PET-MAD-S 1.6 (machine-learned potential) gives VWO$_4$ (I$\bar{4}$m2, tetragonal) (remark: without LO-TO splitting) a maximum zone-center phonon frequency (no LO-TO splitting) of 674 cm-1.
PET-OMat-S (machine-learned potential) gives ilmenite-type zinc metastannate (+1.5% biaxial strain in the (0001) plane) (remark: without LO-TO splitting) a maximum zone-center phonon frequency (no LO-TO splitting) of 567 cm-1.
SevenNet-l3i5 (machine-learned potential) gives GeHfO$_4$ (Cmmm, orthorhombic) (-0.8% uniaxial strain along [001]) (remark: without LO-TO splitting) a maximum zone-center phonon frequency (no LO-TO splitting) of 759 cm-1.
PBE predicts that a two-dimensional crystal of tungsten ditelluride (-0.8% biaxial strain in its plane) (remark: without LO-TO splitting) has a maximum zone-center phonon frequency (no LO-TO splitting) of 242 cm-1.
PBE gives a two-dimensional crystal of CdGeCl$_6$ (remark: without LO-TO splitting) a maximum zone-center phonon frequency (no LO-TO splitting) of 322 cm-1.
PET-MAD-S 1.6 (machine-learned potential) gives ThPt$_2$Si$_2$ (I4/mmm, tetragonal) (-3.6% biaxial strain in the (100) plane, other dimensions held) (remark: without LO-TO splitting) a maximum zone-center phonon frequency (no LO-TO splitting) of 520 cm-1.
PBEsol predicts that orthorhombic cesium lead bromide (Pnma, orthorhombic) (remark: without LO-TO splitting) has a maximum zone-center phonon frequency (no LO-TO splitting) of 145 cm-1.
r2SCAN predicts that indium fluoride (R$\bar{3}$c, rhombohedral) (remark: without LO-TO splitting) has a maximum zone-center phonon frequency (no LO-TO splitting) of 593 cm-1.
Tersoff (force field) predicts that 4H-germanium (remark: without LO-TO splitting) has a maximum zone-center phonon frequency (no LO-TO splitting) of 330 cm-1. As measured, Ge (Fd-3m) has a highest zone-centre phonon of 301 cm⁻¹ (Raman spectroscopy).
PBE predicts that YScInN3 (P3m1) (-3% biaxial strain in the (0001) plane) (remark: without LO-TO splitting) has a maximum zone-center phonon frequency (no LO-TO splitting) of 608 cm-1.
vdW-DF-C09 gives Ba3Al2In2 (Immm) (remark: without LO-TO splitting) a maximum zone-center phonon frequency (no LO-TO splitting) of 295 cm-1.
PBE predicts that magnesium metasilicate ilmenite (remark: without LO-TO splitting) has a maximum zone-center phonon frequency (no LO-TO splitting) of 759 cm-1. As measured, MgSiO3 (R-3) has a highest zone-centre phonon of 802 cm⁻¹ (powder, 293 K, Raman spectroscopy).